Computed values

crystal; space group; system; method; remark; result; lab value
Y2TaNbO8; C2; neutral Nb vacancy, 48-atom cell; GGA-PBEsol; -; "net spin moment of the cell 5 μB; largest spin moment on one atom 1.082 μB"; -
scheelite-type NaO4I; I4_1/a, #88; (001) face, slab thickness = 8.8 Å; r²SCAN; -; surface energy 0.3 J/m2; -
HfZrGeSnO8; I-4; neutral H interstitial, 24-atom cell, from the pure elements; GGA-PBE; doubtful: it includes the strain energy of another functional's geometry; defect formation energy 3.0 eV; -
GeCrTe3; R-3, #148; sheet, 2-layer; rev-vdW-DF2; -; "mean distance to the nearest neighbour 2.608 Å; height between the outermost atoms 10.26 Å; mean spacing of the layers 6.828 Å"; -
arsenopyrite-type FeSbS; -; (010) face, slab thickness = 5.8 Å; GGA-PBEsol; doubtful; ionization energy 4.9 eV; -
GaInScYN4; P2/m, #10; -; GGA-PBEsol; doubtful; hole mass (harmonic mean over directions) 0.658 m_e; -
BaSrTi2O6; Amm2; Ni substituting for Ti, 1 in 8; r²SCAN; -; substitution energy 8.6 eV; -
ordered In0.5Ga0.5N; P3m1, #156; (11-20) face, slab thickness = 10.1 Å; GGA-PBE; -; electron affinity 4.6 eV; -
ordered Mg0.8Cd0.2S; I-4m2, #119; -; r2SCAN+rVV10; -; calculated band gap 3.2 eV; -
Fe; -; (001) film, ~10 Å thick, outermost Fe replaced by Co; GGA-PBE; -; "mean distance to the nearest neighbour 2.419 Å; height between the outermost atoms 8.460 Å; distance from a replaced site to the nearest atom of the rest of the film 2.391 Å"; -
Ga2O3; P-1, #2; O_i^× center, supercell of 30 atoms; HSE06@PBE; -; "calculated widest gap near the Fermi level 3.483 eV; calculated gap between filled and empty levels 3.483 eV"; Ga2O3 (phase not stated): band gap = 4.8 eV (native surface oxide on Ga)
zincblende ZnTe; -; -; PBE+D3(BJ); -; calculated smallest direct gap 1.086 eV; band gap = 2.2 eV (approximate)
A15 IrNb3; -; Nb_Ir^× center, Nb-rich case, periodic cell with 32 atoms; SevenNet-l3i5 (machine-learned potential); -; defect formation energy -0.2 eV; -
ordered TaWGe0.5Si3.5; Cm, #8; Al_Ge center, 1 in every 4 substituted; r²SCAN; -; density of states within about 0.4 eV of the Fermi level 0.227 states/eV per atom; -
Li2CuO2; Immm; (010) surface, 3.7 Å film; GGA-PBEsol; -; "mean distance to the nearest neighbour 1.883 Å; distance between the film's outermost nuclei 1.847 Å; shortest distance between two atoms 1.868 Å"; -
thortveitite-type V2Zn2O7; -; -; GGA-PBEsol; -; volume 12 Å³/atom; volume = 12.71 Å³/atom (diffraction)
α-GeSe; Pnma, #62; sheet, 3-layer; DFT-LDA; -; calculated band gap 0.5 eV; GeSe (Pnma): band gap = 1.26 eV (nanostructure, 4 layers, diffuse reflectance)
Si2CGe; Cm, #8; (010) face, slab thickness = 8.6 Å; GGA-PBEsol; -; work function 4.7 eV; -
rutile SnO2; P4_2/mnm, #136; In_Sn center, 1 in every 8 substituted; GGA-PBE; -; substitution energy 2.1 eV; -
BeSnP2; I-42d; -; PET-MAD-S 1.6 (machine-learned potential); -; bulk modulus 74 GPa; -
hcp Ni; P6_3/mmc, #194; (10-10) face, slab thickness = 16.9 Å; GGA-PBEsol; -; surface energy 2.3 J/m2; Ni (Fm-3m): mean surface energy = 1.9 J/m² (at high temperature, weighted wire creep)
eta-AuSn4; Ccce; -; GGA-PBE; -; density of states within about 0.4 eV of the Fermi level 0.431 states/eV per atom; -
ordered PtSTe0.5Se0.5; -; sheet; HSE06@PBE; doubtful; electron affinity 4.9 eV; -
WN; P6_3/mmc, #194; -; GGA-PBEsol; -; density of states within about 0.4 eV of the Fermi level 0.348 states/eV per atom; -
ZrGeSb; P4/nmm; (101) surface, 3.5 Å film; GGA-PBEsol; -; density of states within about 0.2 eV of the Fermi level 0.781 states/eV per atom; -
NiPdCoFe3; Amm2, #38; -; GGA-PBEsol; -; "density 9.341 g/cm³; mean distance to the nearest neighbour 2.483 Å; mean distance from Co to its 12 nearest neighbours 2.528 Å"; -
AlMg4Sb; R-3m, #166; (11-20) face, slab thickness = 9.4 Å; PBEsol+D3(BJ); doubtful; density of states within about 0.2 eV of the Fermi level 0.142 states/eV per atom; -
Cd2Hg2SeTe3; R3m; -; PET-OMAD-S (machine-learned potential); -; lowest optical phonon at the zone centre (negative if imaginary) 16.29 cm⁻¹; -
ordered Sn0.5Ge0.5O2; -; (010) film, ca. 7 Å thick, in the ordered crystal's own setting, outermost O sites occupied by Se; GGA-PBE; -; density of states within about 0.2 eV of the Fermi level 0.237 states/eV per atom; -
NiCoSi4; R-3m, #166; V_Co^× center, supercell of 24 atoms; r²SCAN; -; density of states within about 0.4 eV of the Fermi level 0.234 states/eV per atom; -
Co2Fe; P-3m1, #164; (0001) face, slab thickness = 12.3 Å; GGA-PBE; -; net moment 2.0 μB/atom; -
Sn2Si3C4Ge; Cm; neutral Ge-on-C antisite (site 3 of 4), 30-atom cell; GGA-PBEsol; -; density of states within about 0.4 eV of the Fermi level 0.108 states/eV per atom; -